antiperovskite La$_3$InO was studied in PBEsol, where its volume equals 25.1 Å³/atom.

Cs2ReF6 (space group P-3m1) (+1.5% biaxial strain in the (0001) plane) was studied in PBEsol, where its volume equals 18.9 Å³/atom.

Within MACE-MPA-0+D3(BJ) (machine-learned potential), rhombohedral Sb$_2$Se$_2$Te (space group R-3m, rhombohedral) is found to have a volume of 27.9 Å³/atom. In experiments on Sb2Se2Te (R3m), the volume is 28.79 Å³/atom (diffraction).

RbKNaAs (space group P63mc) was studied in LDA, where its volume equals 31.3 Å³/atom.